Task: estimate the PET-MAD-S 1.6 (machine-learned potential) result for fcc gallium.
Answer: isotropic shear modulus μ (Hill approximation) 1.39 GPa, Young's modulus E in the Hill approximation 4.13 GPa and polycrystalline Poisson's ratio ν (Hill average) 0.485
Experimentally, Ga (Cmce) has a Poisson's ratio of 0.235. Experimentally, Ga (pseudotetragonal, Cmce) has a shear modulus of 37.5 GPa (273 K) and a Young's modulus of 92.6 GPa (273 K).

Task: estimate the PET-OMAD-S (machine-learned potential) result for TeSMo2O12 in I4mm.
Answer: V/N 14.9 Å^3/atom

Q: What does LAK give for NaLi6Sc in R-3m?
A: The D(E) averaged from about 0.2 eV below to about 0.2 eV above EF is 0.686 states/eV per atom.

Q: What does rigid-ion Morse (force field) give for TiO2(B) in C2/m (remark: doubtful: it relaxed to a cell whose proportions differ from the given one's by over 8%)?
A: The V/N is 12.3 Å^3/atom.
In experiments on TiO2 (P42/mnm), the volume is 10.41 Å³/atom (diffraction).

Task: estimate the PBEsol result for W5Mo in Cmmm (remark: doubtful: the k-mesh, or the interpolation on it, may be too coarse).
Answer: D(E) averaged from about 0.2 eV below to about 0.2 eV above EF 0.500 states/eV per atom

Q: What does PBE0 give for ordered Na0.5Li0.5NbO3 in R3 ([0001], [11-20] shear strain component = +1.5%)?
A: The calculated minimum direct energy gap is 5.306 eV.

Q: What does PBE give for Li3SbTe4 in Fmm2?
A: The lattice parameter a is 9.261 Å, the unit-cell edge length b is 9.267 Å, the c is 12.22 Å, the crystal density is 4.134 g/cc and the ⟨dNN⟩ is 2.751 Å.

Task: estimate the LDA result for ordered Ta0.5Nb0.5Mo in Pmmm ([010], [001] shear strain component = +4.5%).
Answer: D(E) averaged from about 0.2 eV below to about 0.2 eV above EF 0.615 states/eV per atom, mean Fermi velocity ⟨vF⟩ 7.151 10⁵ m/s, strain energy 11.73 meV atom⁻¹ and shear stress τ 5.434 GPa

Q: What does PBEsol give for TlSbO3 in R-3 (fixed KSbO3 cell)?
A: The effective mass of electrons is 1.27 m_0.

Task: estimate the PBE result for ordered Mg0.25Hg0.25Zn0.5Te in P-4m2 (-0.75% axial strain in the [100] direction).
Answer: effective mass of electrons 0.07 m_0

Task: estimate the PBEsol result for ThSn3 in Pm-3m (fixed ThRh3 cell).
Answer: calculated bandgap energy 0.00 eV
Experiment gives unstrained ThSn3 (L1_2, Pm-3m) a band gap of 0 eV (a metal, no gap).

Q: What does r²SCAN0 give for KMgBi in P4/nmm ([100], [001] shear strain component = +1.5%)?
A: The calculated minimum direct energy gap is 1.870 eV.
Measurements on unstrained KMgBi (P4/nmm) find a band gap of 0.02 eV (single crystal, 5.2 K, scanning tunnelling spectroscopy).

Task: estimate the PBEsol result for SnSi3C4 in P3m1.
Answer: crystal density 4.454 g/cc, ⟨dNN⟩ 1.909 Å, lattice parameter a 3.202 Å, c 10.54 Å and average of the 4 shortest interatomic distances from the Sn site 2.091 Å

Q: What does PBE give for SrTi2ZrO6 in P4/mmm (P = 16 GPa)?
A: The relative volume change is -7.352 %.

Q: What does PET-OMAD-S (machine-learned potential) give for Au3Mg in Pm-3m?
A: The ΔHf is -0.40 eV per atom.

Q: What does PBE+D3(BJ) give for ordered GaSe0.5S0.5 in P-6m2?
A: The effective mass of electrons is 0.16 m_0.

Task: estimate the PBEsol result for a freestanding sheet of TiTe2 (titanium ditelluride).
Answer: ⟨dNN⟩ 2.746 Å, out-of-plane distance between the outermost atoms 3.501 Å, lattice parameter a 3.663 Å and average of the 6 shortest interatomic distances from the Ti site 2.746 Å

Q: What does PBE give for cubic calcium titanate in Pm-3m (-1% (001) biaxial strain)?
A: The crystal density is 3.920 g/cc, the ⟨dNN⟩ is 2.086 Å, the minimum first-shell coordination distance d_min of O is 1.920 Å, the distance from oxygen to the furthest atom in its first coordination sphere is 1.951 Å and the (001) out-of-plane strain is 0.599 %.
Experimentally, unstrained CaTiO3 (Pnma) has a density of 4 g/cm³.

Q: What does PBEsol give for ZrGe (zirconium monogermanide) in Cmcm (remark: doubtful: it includes the strain energy of another functional's geometry)?
A: The ΔHf is -0.60 eV per atom.

Q: What does PBE give for ordered Mg0.5Hg0.5O in Cm?
A: The ΔHf is -1.36 eV per atom.

Q: What does PBE give for Ta4WNbC6 in P3m1?
A: The V/N is 11.1 Å^3/atom.

Task: estimate the PBEsol result for stannite-type CZTSe ((100) in-plane biaxial strain of +1.5%, no out-of-plane cell relaxation).
Answer: strain energy 4.163 meV atom⁻¹ and mean in-plane stress σ∥ (positive = tensile) 1.987 GPa

Q: What does HSE06@PBE give for ordered LiTa0.5Nb0.5O3 in R-3 (P = 12 GPa)?
A: The calculated bandgap energy is 4.91 eV.

Task: estimate the PBEsol result for Al2PSb in P3m1.
Answer: V/N 24.6 Å^3/atom